crystal  symmetry  system  method  remark  static relative permittivity  measured
ordered Al2Te0.5S2.5  P1  -  DFT-PBEsol  -  9  -
NaSnIrH6  P3m1  on the lattice of NaPbIrH6  DFT-PBEsol  -  58  -
Ca2WO5  C2  -  DFT-PBEsol  -  10  -
Sc2S3 (scandium(III) sulfide)  R-3c  -  DFT-PBEsol  -  23  -
2H-silicon carbide  P6_3mc  +2.4% biaxial strain in the (11-20) plane  r2SCAN+D4  -  10  unstrained SiC (hexagonal (listed as wurtzite), P63mc): static permittivity = 10.32
CsKCa2Sb2  P4mm  -  DFT-r2SCAN  -  12  -
Cd3In3P3SeS2  Cm  -  r2SCAN+D3(BJ)-ATM  doubtful  11  -
Cs2PdF6  P-3m1  -  r2SCAN+D3(BJ)-ATM  -  6  -
Cs6OTe2  P-3m1  -  DFT-PBEsol  -  12  -
SrAl2Te4  P4/nbm  -2% biaxial strain in the (110) plane  DFT-r2SCAN  -  10  -
BaAgAsO4  Cmcm  -  DFT-PBEsol  -  11  -
Sr2RuH6  Fm-3m  +2% biaxial strain in the (001) plane  r2SCAN+D3(BJ)-ATM  -  10  -
Al3As2Sb  P3m1  -  DFT-PBEsol  doubtful  13  -
MgCdZnO3  P-3m1  -3% uniaxial strain along [0001]  DFT-r2SCAN  -  16  -
Cs2CaH2F2  I4/mmm  -  DFT-r2SCAN  -  7  -
rock salt thallium(I) bromide  Fm-3m  -  SOGGA  -  19  TlBr (BCC, Pm-3m): static permittivity = 29.8 (300 K)
Cs2SiS3  C2/m  -0.75% uniaxial strain along [010]  DFT-r2SCAN  -  7  -
Na4Ag2Br3Cl3  Amm2  -  DFT-PBEsol  -  11  -
Ca4ClF7  Pm  -  DFT-r2SCAN  -  8  -
RbKBr2F2  Cmcm  +3% biaxial strain in the (100) plane, other dimensions held  DFT-PBEsol  -  14  -
LuC3O6H3  R3m  -  DFT-PBEsol  -  8  -
SrInClBr2  P2_1/m  -  DFT-r2SCAN  -  10  -
Hf3SnO8  P2  -  DFT-PBEsol  -  20  Hf3SnO8 (alloy, Pbcn): static permittivity = 13 (dielectric measurement)
Ca4S3Se  P4/mmm  -  DFT-PBEsol  -  12  -
AlSiO3  P-31m  -  DFT-PBEsol  -  7  -
Bi2Te3 (bismuth telluride)  R-3c  -  DFT-r2SCAN  doubtful  118  Bi2Te3 (R-3m): static permittivity = 75 (single crystal, along c, 15 K, far-infrared reflectivity)
Ca2CN2BrI  Cm  -  DFT-r2SCAN  -  7  -
CsKAg2O4  C2  -3% biaxial strain in the (001) plane, other dimensions held  r2SCAN+D3(BJ)  -  6  -
HfGeO4  I41/amd  -  r2SCAN+D3(BJ)-ATM  -  13  -
Sr3Sc2O6  I4/mmm  -1.2% biaxial strain in the (001) plane  DFT-r2SCAN  -  21  -
α-PbO2-type germania  Pbcn  -1.5% biaxial strain in the (001) plane  DFT-r2SCAN  -  12  unstrained GeO2 (P42/mnm): static permittivity = 14.5 (single crystal, in the basal plane, infrared reflectance)
CdZnGeS4  I-4  -  DFT-PBEsol  -  10  -